DFT results

When CdHgZn2S4 [I-42m] is calculated with HLE17, the electron effective mass m* is 0.20 m_e. We ran r2SCAN on Ta₂Ir₃Co₃ [#6] (remark: doubtful: the cells may be in different spin or electronic states, so their differences needn't come from the stated change) and found that its R at 589 nm is 57.04 %, its 589 nm refractive index is 4.737, its extinction coefficient at 589 nm is 3.345, its 193 nm refractive index is 1.392 and its extinction coefficient at 193 nm is 2.486. We ran rev-vdW-DF2 on TiPt2S2Se4 [P3m1] (at 0.5 GPa) and found that its computed VBM–CBM gap is 0.00 eV. When ordered YSc₀.₅Ga₀.₅N₂ [#69] is calculated with MACE-MPA-0 (machine-learned potential), the v_t (polycrystal) is 3.972 km/s and the Debye characteristic temperature from elastic data is 563.5 K. When alpha-LiIO₃ (under uniaxial strain of +1% in the [0001] direction) is calculated with LDA, the electron effective mass m* is 0.59 m_e. We ran HSE06 on Y₂FeCoGe₄ [#1] (remark: doubtful: it includes the strain energy of another functional's geometry) and found that its ΔH_f is -0.38 eV per atom. We ran LDA on SnReS₂Se₂ [#12] and found that its DOS near E_F (about ±0.2 eV) is 0.833 states/eV per atom and its spin polarization near E_F is 15.28 %. We ran r2SCAN on MgAl₂B₆ [#191] and found that its average volume per atom is 8.7 Å³/atom. When HfSTe [#11] is calculated with rev-vdW-DF2, the ΔH_f is -1.26 eV per atom. We ran PBEsol on FeIrPtGa [F-43m] and found that its average volume per atom is 13.8 Å³/atom. When V2WRu3Si3 [Amm2] is calculated with PET-OMat-S (machine-learned potential), the ΔH_f is -0.40 eV per atom. We ran HSE06 on stannite CuMn₂InSe₄ (under uniaxial strain of -0.5% in the [110] direction) and found that its computed VBM–CBM gap is 1.90 eV. When MgBe₄SSe₄ [#160] is calculated with DD-r²SCANH, the computed VBM–CBM gap is 3.52 eV. When ZrSiO4 [Pmmm] is calculated with PBEsol, the computed min. direct gap is 1.440 eV. We ran r2SCAN on VIr₄Si₅ [#156] and found that its density is 10.32 g/cm3, its mean nearest-neighbour distance is 2.420 Å, its lattice parameter along the a axis is 3.829 Å, its lattice constant c is 12.17 Å and its average of the 8 shortest interatomic distances from the Ir site is 2.518 Å. We ran LDA on 2H-SnS₂ (remark: without LO-TO splitting) and found that its highest Γ-point phonon frequency is 338 cm^-1. In experiments on it, the highest zone-centre phonon is 339 cm⁻¹ (single crystal, room-temperature far-infrared reflectivity). When ordered Cd₀.₂Zn₀.₈S₀.₄Se₀.₆ [#44] (ε_biax = -1% in the (100) plane) is calculated with PET-OMat-S (machine-learned potential), the total energy per atom referenced to zero strain is 1.619 meV/atom and the average in-plane normal stress (+ tensile, − compressive) is -1.111 GPa. We ran vdW-DF-C09 on InGaZnO₄ [#160] (under +1.5% shear between [11-20] and [1-100]) and found that its electron effective mass m* is 0.19 m_e. Measurements on unstrained InGaZnO4 (amorphous) find an electron mass of 0.34 m_e. When Ca₂GeS₄ [#11] (under uniaxial strain of -1.2% in the [001] direction) is calculated with HSE06, the lattice parameter along the a axis is 6.580 Å, the b-axis lattice constant is 6.701 Å, the lattice constant c is 7.646 Å, the density is 2.897 g/cm3, the mean nearest-neighbour distance is 2.376 Å and the shortest Ca–X distance (X in the first shell) is 2.827 Å. Experimentally, unstrained Ca2GeS4 (orthorhombic, Pnma) has a density of 2.58 g/cm³. We ran HSE06 on ZnLuAlSe4 [I-4] and found that its average volume per atom is 27.9 Å³/atom. We ran SG4 on Sb₂S₇ [#2] (remark: doubtful) and found that its directionally averaged hole effective mass (harmonic mean) is 2.357 m_e. When a two-dimensional crystal of PbFBr (in the PbFI lattice) is calculated with r2SCAN, the electron effective mass m* is 0.49 m_e. We ran PBEsol on HfZr2Ru4Ge2Si2 [Immm] (remark: without LO-TO splitting) and found that its highest Γ-point phonon frequency is 429 cm^-1. We ran r²SCAN+rVV10 on ZrV2Se4Te2 [P3m1] (no spin) (remark: doubtful: it includes the strain energy of another functional's geometry) and found that its energy relative to the ferromagnetically initialized configuration is 303.8 meV per V atom. When CoZn₆Pd [#123] (pressure: 20 GPa) is calculated with PBEsol, the DOS near E_F (about ±0.2 eV) is 0.451 states/eV per atom. We ran r2SCAN on Ga₂Se₂Te [#109] and found that its electron effective mass m* is 0.40 m_e. We ran r2SCAN on Ga2Sb4P5As [P3m1] (remark: doubtful: it relaxed to a cell whose proportions differ from the given one's by over 8%) and found that its ΔH_f is 0.04 eV per atom. We ran PBEsol on Sr3CaS4 [P4/mmm] (remark: doubtful) and found that its electron effective mass m* is 0.41 m_e. We ran MACE-MPA-0 (machine-learned potential) on SrIr2In9 [P6/mmm] (-2.4% biaxial strain in the (11-20) plane) and found that its average volume per atom is 24.4 Å³/atom. We ran PBEsol on Ce₂NiGe [#11] and found that its DOS near E_F (about ±0.2 eV) is 2.091 states/eV per atom. We ran mTASK on ordered SnS₀.₂₅Te₀.₇₅ [#160] (in the Ge₄STe₃ lattice) and found that its computed VBM–CBM gap is 0.00 eV. When C₄H₄As₈ [#14] is calculated with r2SCAN, the computed VBM–CBM gap is 0.72 eV.